Compound	Space group	Case	expt.	Theory	Remark	Result
Mo2RuTi2	I4/mmm	+1.2% strain applied along the [100] axis	-	r2SCAN	-	cell volume per atom 15.3 Å³ per atom
AlCu2GaS4	I-4	-1.5% strain applied along the [110] axis	-	HSE06	-	electron effective mass m* 0.23 m0
HfInTi3Zr3	P3m1	-	-	PET-MAD-S 1.6 (machine-learned potential)	-	cell volume per atom 20.8 Å³ per atom
MoIn2SbO8	Cmmm	-	-	HSE06	-	maximum local spin moment 0.885 μ_B
triple perovskite Ba3CoNb2O9	-	+4.5% [0001]/[11-20] shear strain	-	PBEsol+DMFT	-	largest long-lived d-shell local moment in the paramagnetic state 2.836 μ_B; max. d-shell μ_inst 2.873 μ_B
C2H7N3O2	P-1	-	-	B3LYP	-	calculated minimum direct band gap 5.531 eV
Fe3Sn4	C2/m	at a pressure of 4.5 GPa	-	r2SCAN	-	mean density of states in a window of roughly ±0.4 eV centred on E_F 0.464 states/eV per atom; maximum local spin moment 2.580 μ_B
KScSSe	R3m	-	-	PBEsol+SOC	-	calculated E_g 1.22 eV
AgSnZr	P-62m	constrained to the ZrAgAl lattice	-	WC	-	mean density of states in a window of roughly ±0.2 eV centred on E_F 0.758 states/eV per atom
HfMgNi4	F-43m	-	-	r2SCAN	-	cell length a 6.770 angstrom; crystal density 9.365 g/cm^3; mean nearest-neighbor separation 2.523 angstrom; shortest bond length from Mg to its first coordination sphere 2.806 angstrom; maximum distance from Mg to its first-shell neighbors 2.932 angstrom
Ga4NbSe8	C2/m	-	-	PBEsol	-	mean density of states in a window of roughly ±0.4 eV centred on E_F 0.226 states/eV per atom
Bi3Hg3SeTe5	Cm	-	-	HSE06	doubtful: the cells may differ in a second way, such as a distortion that only some of them made, so their differences needn't come from the stated change	cell volume per atom 31.8 Å³ per atom
In3Ni2	P-3m1	-	-	PBEsol+DMFT	-	calculated E_g 0.00 eV
GeO4Ti	I41/amd	-	-	PET-OMat-S+D3(BJ) (machine-learned potential)	-	Hill shear modulus 70.17 GPa; Hill-averaged Young's modulus 189.3 GPa; second-order elastic constant C11 325.1 GPa; second-order elastic constant C12 135.6 GPa; second-order elastic constant C13 151.0 GPa; second-order elastic constant C33 360.1 GPa
HfS4Se2Sn2	Cm	-	-	MGGAC	-	directional harmonic mean hole mass ⟨1/m_h*⟩⁻¹ 0.504 m0
NiPrSi	I41md	-	-	HISS	-	calculated E_g 0.00 eV
NiSi4Ta2Ti	Pmm2	-	-	PBEsol	without LO-TO splitting	highest phonon wavenumber at q = 0 (without LO–TO splitting) 413 1/cm
Co2Cu2Ti	R-3m	-	-	PBEsol	-	crystal density 8.379 g/cm^3; mean nearest-neighbor separation 2.507 angstrom; cell length a 2.574 angstrom; unit-cell parameter c 30.34 angstrom; average of the 12 shortest interatomic distances from the Ti site 2.541 angstrom
CsI6RbSn	P4/nmm	-	-	HSE06	-	calculated E_g 0.64 eV
Al2In4Y3	C2/m	-	-	r2SCAN	-	average of the 3 shortest interatomic distances from the In site 2.778 angstrom
Sc2PdNi3Al2	P3m1	-	-	r2SCAN-L	doubtful: the average over energy may be far from the value at the Fermi level itself, and can even change the other way	mean density of states in a window of roughly ±0.2 eV centred on E_F 0.723 states/eV per atom
As2Cu3KRb2	R-3m	-	-	MACE-MPA-0 (machine-learned potential)	-	lowest zone-center optical phonon frequency (negative if imaginary) 35.03 1/cm
SSe7TiZr3	P3m1	-	-	rev-vdW-DF2	-	mean density of states in a window of roughly ±0.4 eV centred on E_F 0.224 states/eV per atom
PTa	I41md	+1% strain applied along the [001] axis	-	Hartree-Fock+SOC	-	strain energy E_s 1.511 meV/atom; uniaxial tensile stress (negative in compression) 3.438 GPa
Au2GeSe3	Imm2	-	-	r2SCAN	-	ΔH_f -0.05 eV per atom
In5GaP2As4	P4mm	-	-	PBEsol	-	mean density of states in a window of roughly ±0.4 eV centred on E_F 0.481 states/eV per atom
CdSe4SnZn	I-4	-	-	PBEsol	-	directional harmonic mean hole mass ⟨1/m_h*⟩⁻¹ 0.209 m0
Mn4NbZr	F-43m	↑↑↓↓ spin order	-	PBEsol	-	cell volume per atom 13.2 Å³ per atom
MgHgZn2S4	I-42m	-	-	GLLB-SC	-	directional harmonic mean hole mass ⟨1/m_h*⟩⁻¹ 0.498 m0
W3S2Se4	P3m1	+1% uniaxial strain along [11-20]	-	r2SCAN+rVV10	-	strain energy E_s 1.229 meV/atom; uniaxial tensile stress (negative in compression) 1.958 GPa
BiTi	P213	constrained to the ZrBi lattice	-	PBEsol+DMFT	-	largest long-lived d-shell local moment in the paramagnetic state 0.269 μ_B; max. d-shell μ_inst 1.736 μ_B; effective mass enhancement 1.318
LiNbO3-type MgTiO3	R3c	-	MgTiO3 (R-3): bulk modulus = 161 GPa (single crystal, high-pressure single-crystal X-ray diffraction)	rigid-ion Morse (force field)	-	bulk modulus B_0 195 GPa